Q: What does DFT (PBEsol) give for theta-alumina (C2/m) (uniaxial strain ∥ [001]: -1%)?
A: The lattice constant a is 11.87 Å, the lattice constant b is 2.920 Å, the lattice constant c is 5.581 Å, the density is 3.604 g/cm³, the mean distance to the nearest neighbour is 1.789 Å and the shortest distance from O to its first shell of neighbours is 1.756 Å.
As measured, Al2O3 (C2/m) has a = 11.795, b = 2.91, c = 5.621 Å (powder, diffraction structure refinement, on the paper's own axes). As measured, unstrained Al2O3 (θ, C2/m) has a density of 3.56 g/cm³ (293 K).

Q: What does DFT (PBEsol) give for Cu3In5 (Pm) (-1% biaxial strain in the (001) plane)?
A: The lattice constant a is 5.835 Å, the lattice constant b is 3.296 Å, the lattice constant c is 8.240 Å, the density is 8.116 g/cm³, the mean distance to the nearest neighbour is 2.618 Å and the shortest distance from Cu to its first shell of neighbours is 2.505 Å.

Q: What does r2SCAN meta-GGA give for BiCuOTe (P4/nmm) (biaxial ε∥ = +0.5%, (001) plane)?
A: The lattice constant a is 4.050 Å, the lattice constant c is 9.587 Å, the density is 8.786 g/cm³, the mean distance to the nearest neighbour is 2.504 Å, the shortest distance from Bi to its first shell of neighbours is 2.358 Å and the longest distance from Bi to its first shell of neighbours is 2.358 Å.
Measurements on unstrained BiCuOTe (P4/nmm) find a = 4.042, c = 9.532 Å (powder XRD).

Q: What does DFT (PBEsol) give for Hf2TiVO8 (Cm)?
A: The lattice constant a is 12.76 Å, the lattice constant b is 3.853 Å, the lattice constant c is 6.666 Å, the density is 6.186 g/cm³, the mean distance to the nearest neighbour is 1.887 Å and the β of the conventional cell is 107.0 °.

Task: estimate the DFT (PBE) result for a two-dimensional (2D) nanosheet of lanthanum dibromide.
Answer: lattice constant a 4.148 Å, mean distance to the nearest neighbour 3.061 Å, height between the outermost atoms 3.814 Å, shortest distance from La to its first shell of neighbours 3.061 Å and longest distance from La to its first shell of neighbours 3.061 Å

Q: What does DFT-LDA give for Ti2Nb3N5 (P-6m2)?
A: The lattice constant a is 2.897 Å, the lattice constant c is 13.82 Å, the density is 7.348 g/cm³, the mean distance to the nearest neighbour is 2.161 Å, the shortest distance from Ti to its first shell of neighbours is 2.126 Å and the longest distance from Ti to its first shell of neighbours is 2.160 Å.

Q: What does DFT (PBE) give for PdAu2In3 (R3m)?
A: The lattice constant a is 4.606 Å, the lattice constant c is 22.59 Å, the density is 10.14 g/cm³, the mean distance to the nearest neighbour is 2.761 Å, the shortest distance from In to its first shell of neighbours is 2.722 Å and the longest distance from In to its first shell of neighbours is 3.449 Å.

Task: estimate the DFT (PBEsol) result for Al3Ag (I4/mmm).
Answer: lattice constant a 4.038 Å, lattice constant c 8.067 Å, density 4.767 g/cm³ and mean distance to the nearest neighbour 2.854 Å

Task: estimate the PBE+D3(BJ) result for GaBNP (P-6m2) (+2.4% biaxial strain in the (0001) plane).
Answer: lattice constant a 3.276 Å, lattice constant c 6.706 Å, density 3.344 g/cm³, mean distance to the nearest neighbour 1.891 Å, shortest distance from P to its first shell of neighbours 1.891 Å and longest distance from P to its first shell of neighbours 1.891 Å

Q: What does DFT (PBEsol) give for zinc tin nitride (R3m) (at 6 gigapascals)?
A: The lattice constant a is 3.343 Å, the lattice constant c is 16.13 Å, the density is 6.767 g/cm³, the mean distance to the nearest neighbour is 2.013 Å, the shortest distance from Zn to its first shell of neighbours is 1.998 Å and the longest distance from Zn to its first shell of neighbours is 2.051 Å.

Task: estimate the rev-vdW-DF2 result for GeBi4Te7 (P-3m1) (-0.5% uniaxial strain along [0001]).
Answer: lattice constant a 4.391 Å, lattice constant c 23.93 Å, density 7.487 g/cm³, mean distance to the nearest neighbour 3.076 Å, shortest distance from Ge to its first shell of neighbours 3.019 Å and longest distance from Ge to its first shell of neighbours 3.019 Å
In experiments on unstrained GeBi4Te7 (GeSb4Te7 type, trigonal, P-3m1), a = 4.36 Å. In experiments on unstrained GeBi4Te7 (trigonal, P-3m1), the density is 7.638 g/cm³ (calculated from lattice parameters).

Task: estimate the DFT (PBEsol) result for 27R-silicon carbide (R3m) (biaxial ε∥ = -1.2%, (0001) plane).
Answer: lattice constant a 3.043 Å, lattice constant c 68.21 Å, density 3.286 g/cm³, mean distance to the nearest neighbour 1.869 Å, shortest distance from C to its first shell of neighbours 1.868 Å and longest distance from C to its first shell of neighbours 1.892 Å
In experiments on unstrained SiC (27R, R3m), a = 3.08, c = 68 Å and the density is 3.21 g/cm³.

Q: What does DFT (PBEsol) give for Al4NPSb2 (R3m)?
A: The lattice constant a is 3.897 Å, the lattice constant c is 39.52 Å, the density is 3.799 g/cm³ and the mean distance to the nearest neighbour is 2.307 Å.

Task: estimate the PBE+D3(BJ) result for AlBN2 (R3).
Answer: lattice constant a 4.869 Å, lattice constant c 18.91 Å, density 2.534 g/cm³ and mean distance to the nearest neighbour 1.553 Å

Task: estimate the r2SCAN meta-GGA result for 4H-germanium (P63/mmc).
Answer: lattice constant a 4.005 Å, lattice constant c 13.15 Å, density 5.282 g/cm³ and mean distance to the nearest neighbour 2.453 Å
Measurements on it find a = 3.99, c = 13.107 Å (4-layer polytype, powder X-ray diffraction refinement). Measurements on Ge (diamond cubic, Fd-3m) find a density of 5.35 g/cm³ (given as specific gravity).

Q: What does DFT (PBE) give for SnMn3N (R-3m) (biaxial ε∥ = +0.8%, (0001) plane)?
A: The lattice constant a is 5.600 Å, the lattice constant c is 7.043 Å, the density is 7.748 g/cm³, the mean distance to the nearest neighbour is 2.158 Å, the shortest distance from N to its first shell of neighbours is 1.998 Å and the longest distance from N to its first shell of neighbours is 1.998 Å.